First-principles data

The (100) surface of tetragonal ThCo$_2$As$_2$ (P4/nmm, tetragonal) (8.3 Å thick film) was studied in DFT (PBEsol), where its net magnetization equals 0.10 Bohr magnetons per atom.
A (110) film of MnGa (about 9 Å thick ({100} on the underlying cubic axes), with Al for the outermost Ga) was studied in DFT (PBEsol), where its net magnetization equals 1.18 Bohr magnetons per atom.
In the lab, SrRuO3 (orthorhombic) shows a saturation moment per atom of 0.28 μB (low temperature). Within DFT (r2SCAN), tetragonal perovskite SRO (I4/mcm, tetragonal) is found to have a net magnetization of 0.41 Bohr magnetons per atom.
In the lab, MnGaGe (P4/nmm) shows a saturation moment per atom of 0.5533 μB (4.2 K, saturation magnetization). tetragonal MnGaGe (P4/nmm, tetragonal) was studied in DFT (PBEsol), where its net magnetization equals 0.69 Bohr magnetons per atom.
The (111) surface of CuNi3 (Pm-3m) (10.1 Å film) was studied in WC, where its net magnetization equals 0.41 Bohr magnetons per atom.
A freestanding sheet of 2H-vanadium ditelluride (4-layer stack) was studied in rev-vdW-DF2, where its net magnetization equals 0.30 Bohr magnetons per atom.
The (110) surface of tetragonal FeCu$_3$ (P4/mmm, tetragonal) (5.4 Å thick film) was studied in DFT (PBE), where its net magnetization equals 0.74 Bohr magnetons per atom.
Within DFT (PBEsol), the (100) surface of PtCoAl (I4mm) (6.9 Å film) is found to have a net magnetization of 0.50 Bohr magnetons per atom.
Within DFT (PBEsol), the (111) surface of Co3Fe (Pm-3m) (4.0 Å film) is found to have a net magnetization of 1.89 Bohr magnetons per atom.
A (110)-oriented slab of CoAgAl$_2$ (approximately 8 Å thick, indexed in the unit cell of the ordered structure) was studied in DFT (PBEsol), where its net magnetization equals 0.01 Bohr magnetons per atom.
The (110) surface of bcc iron (Im$\bar{3}$m, cubic) (16.0 Å thick film) was studied in DFT (PBEsol), where its net magnetization equals 2.29 Bohr magnetons per atom.
cubic Ni$_4$MnAl$_3$ (Im$\bar{3}$m, cubic) was studied in WC (remark: not the ground state), where its net magnetization equals 0.48 Bohr magnetons per atom.